DFT (PBEsol) predicts that HgTe (F-43m) has a longitudinal speed of sound in a polycrystal of 2.781 km/s, a transverse speed of sound in a polycrystal of 1.346 km/s and an elastic Debye temperature of 138.2 K. Experiment gives it a longitudinal speed of sound of 2.76 km/s (298 K) and a Debye temperature of 141 K (from elastic constants, from ultrasonic elastic constants).

PBE+D3(BJ) predicts that Al₄Te₂SeS (P3m1, trigonal) has a mean electron mass of 0.54 m_e.

DFT (PBEsol) predicts that InAlO3 (R3c) (on the lattice of InGaO3) has a calculated smallest direct gap of 2.042 eV.

DFT (PBEsol) gives InGa2Al2Sb5 (Imm2) (-1% biaxial strain in the (100) plane) a lattice constant a of 4.427 Å, a lattice constant b of 4.357 Å, a lattice constant c of 30.73 Å, a density of 5.139 g/cm³, a mean distance to the nearest neighbour of 2.663 Å and a shortest distance from Sb to its first shell of neighbours of 2.648 Å.

WC predicts that wurtzite AlSb has a calculated band gap of 1.0 eV. When AlSb (F-43m) is measured, the band gap is 1.6 eV (300 K).

DFT-LDA gives trigonal GeSb₄Te₇ (remark: doubtful: it includes the strain energy of another functional's geometry) an energy of formation of -0.1 eV/atom. In the lab, it shows a formation enthalpy of -135.32 kJ/mol, or -0.11687 eV/atom (layered tetradymite-like, 298 K, silver-saturated, extrapolated from 455-505 K, EMF of galvanic cells).

PBE+D3(BJ) predicts that HgO (P3221) (+1.5% uniaxial strain along [1-100]) has a lowest optical phonon at the zone centre (negative if imaginary) of 36.33 cm⁻¹, a mean electronic relative permittivity of 6.104 and a long-wavelength refractive index (mean over directions) of 2.471. In experiments on unstrained HgO (montroydite, orthorhombic, Pnma), the refractive index is 2.5 (at 589 nm, single value).

PBE0@PBE gives Li₂PbSb₂O₇ (I4/mmm, tetragonal) a calculated smallest direct gap of 3.169 eV.